DFT results

Task: estimate the PBE+D3(BJ) result for wurtzite ZnSe.
Answer: volume 22.6 A^3/atom
In the lab, it shows a volume of 22.39 Å³/atom (diffraction).

Task: estimate the DFT (r2SCAN) result for h-TiAl2 (+1% strain applied along the [010] axis).
Answer: volume 15.8 A^3/atom
Experiment gives unstrained TiAl2 (Cmmm) a volume of 16.09 Å³/atom (diffraction).

Task: estimate the DFT-PBEsol result for SnGe3 in #160.
Answer: volume 25.8 A^3/atom

Q: What does SevenNet-l3i5 (machine-learned potential) give for SnSrTi2O6 in #38?
A: The volume is 12.8 A^3/atom.

Task: estimate the GFN1-xTB (tight binding) result for Cu in #229 (pressurized to 9 GPa).
Answer: volume 12.8 A^3/atom
Experimentally, Cu (Fm-3m) at ambient pressure has a volume of 11.81 Å³/atom (diffraction).

Q: What does DFT-PBE give for Mg3P2 in Pn-3m (-1.5% biaxial strain in the (111) plane)?
A: The volume is 21.3 A^3/atom.
When unstrained Mg3P2 (Pn-3m) is measured, the volume is 20.75 Å³/atom (diffraction).

Task: estimate the GFN1-xTB (tight binding) result for AlB5N6 in #189 ((0001) plane strained biaxially by +4.5%).
Answer: volume 11.0 A^3/atom

Task: estimate the DFT-PBE result for alumotantite (AlTaO4).
Answer: volume 10.3 A^3/atom
In experiments on it, the volume is 10.06 Å³/atom (diffraction).

Q: What does GFN1-xTB (tight binding) give for SnSi3 in #156 (pressurized to 1.5 GPa)?
A: The volume is 23.7 A^3/atom.

Task: estimate the rSCAN result for V2O2Se in #109 (pressurized to 4.5 GPa) (remark: doubtful).
Answer: volume 14.3 A^3/atom

Task: estimate the PBE+D3(BJ) result for TaSSe in #186.
Answer: volume 20.2 A^3/atom

Task: estimate the r2SCAN+rVV10 result for ReCl6 in #148.
Answer: volume 23.6 A^3/atom

Q: What does GFN1-xTB (tight binding) give for WS3 in Imma?
A: The volume is 19.4 A^3/atom.

Q: What does r2SCAN+D3(BJ)-ATM give for In2PN in P-4m2?
A: The volume is 20.0 A^3/atom.

Q: What does PET-OMat-S (machine-learned potential) give for InGaP2 in #156?
A: The volume is 23.6 A^3/atom.

Task: estimate the DFT-PBEsol result for galena (PbS) in Fm-3m.
Answer: volume 25.7 A^3/atom
Measurements on it find a volume of 25.86 Å³/atom (120 K, diffraction).

Task: estimate the DFT-PBEsol result for HfTaW2Mo2 in Imm2.
Answer: volume 17.3 A^3/atom

Task: estimate the DFT-PBE result for SnSi4C5 in #82.
Answer: volume 11.5 A^3/atom

Q: What does DFT-PBEsol give for PbCd2F6 in #139 ((001) plane strained biaxially by +3%)?
A: The volume is 15.1 A^3/atom.

Task: estimate the SevenNet-l3i5 (machine-learned potential) result for MgCdZn2O4 in P3m1 (+1.5% biaxial strain in the (11-20) plane).
Answer: volume 13.6 A^3/atom

Q: What does DFT-PBEsol give for Cu3AsSe3 in R3c?
A: The volume is 18.6 A^3/atom.

Task: estimate the DFT (r2SCAN) result for Mo5B6 in #65 ((010) plane strained biaxially by +3%).
Answer: volume 10.2 A^3/atom

Q: What does PET-OMat-S (machine-learned potential) give for cristobalite-like GeSe2 in I-42d?
A: The volume is 29.9 A^3/atom.

Q: What does r2SCAN+D4 give for Bi2O2Se in I4/mmm?
A: The volume is 18.5 A^3/atom.
Measurements on it find a volume of 18.49 Å³/atom (diffraction).

Q: What does DFT (r2SCAN) give for Ru4GeSi3 in #146 (+0.75% strain applied along the [0001] axis)?
A: The volume is 13.5 A^3/atom.

Q: What does DFT-PBEsol give for Mo6PbS8 in #148 ((0001) plane strained biaxially by +1.5%)?
A: The volume is 18.6 A^3/atom.
As measured, unstrained Mo6PbS8 (R-3) has a volume of 18.63 Å³/atom (diffraction).

Q: What does DFT-PBE give for In2Al5BN8 in #156?
A: The volume is 11.3 A^3/atom.

Q: What does WC give for Pb2ZrTiO6 in R3m?
A: The volume is 13.3 A^3/atom.

Task: estimate the DFT-PBE result for MgCdCo2O4 in P3m1 (remark: not the ground state).
Answer: volume 13.1 A^3/atom

Q: What does DFT (LDA) give for Cu2IrGa in #225 (pressurized to 15 GPa)?
A: The volume is 11.8 A^3/atom.

Task: estimate the rev-vdW-DF2 result for Ga2NP in #156.
Answer: volume 15.2 A^3/atom

Q: What does DFT-PBEsol give for Rb3Ge3Br2ClI6 in #8 ((001) plane strained biaxially by +1.5%)?
A: The volume is 37.3 A^3/atom.